First-principles data

formula; symmetry; system; experiment; functional; proportion of lattice thermal conductivity due to interband phonon tunnelling at 300 K (Boltzmann transport, machine-learned interatomic potential) [%]; fractional four-phonon scattering rate Γ4/Γ_tot of heat-carrying phonons at 300 K from the Boltzmann transport equation (BTE) using an ML interatomic potential [%]; phonon mean free path at 50% cumulative lattice thermal conductivity at 300 K (BTE, machine-learning potential) [nm]; a-axis lattice thermal conductivity at 300 K (BTE, machine-learned potential) [W/m·K]; MLIP-BTE κl ∥ b at 300 K [W/m·K]; lattice thermal conductivity along [001] at 300 K obtained by solving the BTE with MLIP force constants [W/m·K]
orthorhombic Pt1 S1 Sn1; Pca21, orthorhombic; temperature: 300; -; Boltzmann equation in PET-MAD, on a structure that the potential relaxed and DFT didn't; 0.29; 4.9; 122.1; 16.60; 13.67; 17.33
cubic Au3 Sb4 Tm3; I-43d, cubic; temperature: 300; -; Boltzmann equation in PET-OMat, on a structure that the potential relaxed and DFT didn't; 12.94; 8.5; 28.6; 0.94; 0.94; 0.94
Ag2BeSiTe4; I-4; temperature: 300; -; Boltzmann equation in PET-OMAD, on a structure that the potential relaxed and DFT didn't; 4.72; 23.0; 41.2; 1.85; 1.85; 1.66
CuGaTe2; I-42d; temperature: 300; thermal conductivity = 6.7 W/(m K) (300 K, less the electrons' part, lattice part), thermal conductivity = 8 W/(m K) (polycrystal, 295 K, laser flash with Dulong-Petit heat capacity); Boltzmann equation in PET-MAD, on a structure that the potential relaxed and DFT didn't; 1.12; 15.3; 190.8; 12.25; 12.25; 12.14
tetragonal As4 Mg2 Si1 Sn1; I-4, tetragonal; temperature: 300; -; Boltzmann equation in PET-MAD, on a structure that the potential relaxed and DFT didn't; 0.32; 9.4; 225.4; 15.38; 15.38; 15.72
tetragonal Na4 O5 U1; I4/m, tetragonal; temperature: 300; -; Boltzmann equation in PET-OMat, on a structure that the potential relaxed and DFT didn't; 6.83; 9.6; 34.4; 3.69; 3.69; 6.18
FeSi-type ruthenium monosilicide; P213, cubic; temperature: 300; -; Boltzmann equation in PET-MAD, on a structure that the potential relaxed and DFT didn't; 1.75; 10.0; 30.0; 8.34; 8.34; 8.34
orthorhombic Al1 C1 N1 Si1; Pmn21, orthorhombic; temperature: 300, grain: 20; -; Boltzmann equation in PET-MAD, on a structure that the potential relaxed and DFT didn't; 0.06; 2.0; 365.8; 249.23; 216.98; 204.58
tetragonal magnesium gallate (MgGa2O4); P4122, tetragonal; temperature: 300, grain: 50; MgGa2O4 (spinel, Fd-3m): thermal conductivity = 16.26 W/(m K) (single crystal, 298 K); Boltzmann equation in PET-MAD, on a structure that the potential relaxed and DFT didn't; 2.26; 2.0; 175.0; 24.78; 24.78; 26.24
orthorhombic magnesium silicon nitride; -; temperature: 300, grain: 1000; thermal conductivity = 21.9 W/(m K) (ceramic), thermal conductivity = 23 W/(m K) (ceramic, 300 K); Boltzmann equation in PET-MAD, on a structure that the potential relaxed and DFT didn't; 0.66; 2.5; 187.9; 47.38; 51.23; 51.76
cubic zinc cobaltite (ZnCo2O4); Fd-3m, cubic; temperature: 300; -; Boltzmann equation in PET-MAD, on a structure that the potential relaxed and DFT didn't; 1.45; 4.5; 170.3; 54.50; 54.50; 54.50
tetragonal Ag2 S4 Si1 Zn1; I-42m, tetragonal; temperature: 300; -; Boltzmann equation in PET-MAD, on a structure that the potential relaxed and DFT didn't; 17.22; 25.4; 6.6; 1.09; 1.09; 0.77
Zn3BeS4; I-42m; temperature: 300; -; Boltzmann equation in PET-MAD, on a structure that the potential relaxed and DFT didn't; 0.44; 9.4; 220.1; 19.07; 19.07; 17.51
wurtzite-derived Mg2PN3; -; temperature: 300; -; Boltzmann equation in PET-MAD, on a structure that the potential relaxed and DFT didn't; 1.70; 5.1; 83.0; 18.61; 24.20; 30.01
wurtzite-derived zinc silicon nitride; -; temperature: 300; -; Boltzmann equation in PET-MAD, on a structure that the potential relaxed and DFT didn't; 0.47; 3.0; 606.2; 53.69; 47.75; 49.70
orthorhombic N8 Si5 Sr2; Pmn21, orthorhombic; temperature: 300; -; Boltzmann equation in PET-MAD, on a structure that the potential relaxed and DFT didn't; 15.81; 8.9; 4.4; 4.73; 3.52; 3.57